Calculated properties

PBEsol run on CoNiF4 (Cmmm, #65), +3.6% biaxial strain in the (001) plane, other dimensions held finished: net magnetic moment = 0.17 μB per atom
r2SCAN run on Li4Mn3In3O12 (F222) finished: net magnetic moment = 0.46 μB per atom
PBE run on Co5Ni2SiGe3 (P-6m2, #187) finished: net magnetic moment = 0.21 μB per atom
PBE run on Zr4Ni3As8 (P-4m2, #115) finished: net magnetic moment = 0.00 μB per atom
LDA run on CoNi2Cu (P2/m, #10), -3.6% biaxial strain in the (010) plane, other dimensions held finished: net magnetic moment = 0.67 μB per atom
r2SCAN+rVV10 run on KMnSb (P4/nmm, #129) finished: net magnetic moment = 0.00 μB per atom
PBEsol run on CoCrO4 (cobalt chromate), atomically thin sheet (remark: doubtful) finished: net magnetic moment = 0.17 μB per atom
r2SCAN run on Sr2HfFeO6 (Fm-3m, #225), +1.6% biaxial strain in the (001) plane (remark: doubtful) finished: net magnetic moment = 0.40 μB per atom
PBE+U run on Rb2FeSe2O6 (R-3m, #166) finished: net magnetic moment = 0.00 μB per atom
PBEsol run on MnFeNi6 (P4/mmm, #123), +0.5% biaxial strain in the (001) plane finished: net magnetic moment = 1.23 μB per atom
PBEsol run on VTe2, sheet finished: net magnetic moment = 0.31 μB per atom
optB86b-vdW run on Ni2MnIn (Fm-3m, #225), -2.4% biaxial strain in the (001) plane, other dimensions held finished: net magnetic moment = 1.03 μB per atom [measured: unstrained Ni2MnIn (L21, Fm-3m): saturation moment per atom = 1.11 μB (spontaneous magnetisation at 4.2 or 5 K)]
r2SCAN+rVV10 run on Cr2IBr5, atomically thin sheet, -2% biaxial strain in its plane finished: net magnetic moment = 0.75 μB per atom
optB88-vdW run on Fe3Ni3Se8 (C2/m), -1.5% biaxial strain in the (001) plane finished: net magnetic moment = 0.14 μB per atom
vdW-DF-C09 run on Co2Rh (I4/mcm), on the lattice of Co2Cu finished: net magnetic moment = 1.17 μB per atom
PBEsol run on RhCo11 (Pmm2, #25), +4.5% biaxial strain in the (100) plane, other dimensions held finished: net magnetic moment = 1.58 μB per atom
PBE run on NiFe (Pmm2, #25) finished: net magnetic moment = 1.61 μB per atom [measured: Fe0.5Ni0.5 (alloy, Fm-3m): saturation moment per atom = 1.65 μB (magnetisation)]
PBEsol run on VRuS4 (P21/c, #14), at 5 GPa finished: net magnetic moment = 0.50 μB per atom
PBE run on PdNi (P-6m2), spins ferromagnetic finished: net magnetic moment = 0.55 μB per atom
PBEsol run on Cr3V2N5 (R-3m, #166), at 15 GPa finished: net magnetic moment = 0.54 μB per atom
PBEsol run on pyrolusite (manganese dioxide) (remark: not the ground state) finished: net magnetic moment = 0.99 μB per atom
PBE run on La2FeAlO6 (R-3, #148) (remark: doubtful) finished: net magnetic moment = 0.25 μB per atom
PW91 run on δ-molybdenum monocarbide, on the lattice of NbC finished: net magnetic moment = 0.00 μB per atom
PBE+U run on elpasolite K2LiFeF6 finished: net magnetic moment = 0.00 μB per atom
PBE run on CdCo5O6 (P3m1), at 8 GPa finished: net magnetic moment = 1.20 μB per atom
LDA run on Mn2PdAu (Fm-3m) (remark: not the ground state) finished: net magnetic moment = 2.04 μB per atom
HSE06 run on Cd2MnSeTe2 (Imm2), -3% biaxial strain in the (001) plane finished: net magnetic moment = 0.83 μB per atom
r2SCAN run on MnNiP (Pnma, #62) finished: net magnetic moment = 0.97 μB per atom
PBE run on Ca2LaRuO6 (R-3, #148) finished: net magnetic moment = 0.30 μB per atom
LDA run on Ba2ZrMoO6 (Fm-3m, #225), -3.6% uniaxial strain along [111] finished: net magnetic moment = 0.00 μB per atom
PBE run on ScMn5Sn2C2 (I4/mmm, #139), +0.75% biaxial strain in the (110) plane finished: net magnetic moment = 1.54 μB per atom
revPBE run on CdMnO2 (R-3m), +2.25% biaxial strain in the (0001) plane, other dimensions held (remark: not the ground state) finished: net magnetic moment = 1.24 μB per atom